First-principles data

Formula & Symmetry & Case & Method & Remark & Calculated band gap [eV] & observed \\
\hline
4H-SnS2 & P63mc & sheet, 1 layer & PBE+D3(BJ) & - & 1.6 & bulk SnS2 (4-layer polytype, P63mc): band gap = 2.22 eV (optical absorption) \\
hexagonal Al2 C1 O1 & #187 & (11-20) surface, 10.4 Å film & HSE06@PBE & - & 3.3 & - \\
3R-WS2 & R3m & sheet, 2 layers & PBE0 & - & 2.6 & WS2 (R3m): optical gap = 2.0 eV (nanostructure, 1 layer, 295 K, photoluminescence) \\
Ta2C & - & (10-10) film, about 11 Å thick & rev-vdW-DF2 & - & 0.0 & - \\
AgInSn & P3m1 & (11-20) surface, 6.9 Å film & DFT (PBEsol) & - & 0.0 & - \\
trigonal Cd1 Hg3 Pb2 S3 Se3 & #157 & - & DFT-LDA & - & 0.0 & - \\
HfPtBi & I4mm & (110) surface, 12.1 Å film & DFT (PBE) & - & 0.0 & - \\
ZrMoTe8 & P422 & (100) surface, 6.5 Å film & DFT (PBEsol) & - & 0.0 & - \\
ScAlIn2O6 & R3 & - & r²SCAN0 & - & 5.5 & - \\
trigonal Be2 Bi1 I1 & #156 & - & HSE06+D3(BJ) & doubtful: the cells may differ in a second way, such as a distortion that only some of them made, so their differences needn't come from the stated change & 0.4 & - \\
orthorhombic Al2 As2 Ga1 P1 & #44 & - & RPBE+D3 & - & 1.6 & - \\
wurtzite SiGe & #186 & (10-10) surface, 13.5 Å film, hydrogen-capped & GLLB-SC & - & 1.2 & Si0.5Ge0.5 (alloy, amorphous): optical gap = 1.45 eV (film, hydrogenated a-Si,Ge:H, about 50 at.% Ge, glow discharge, Tauc plot) \\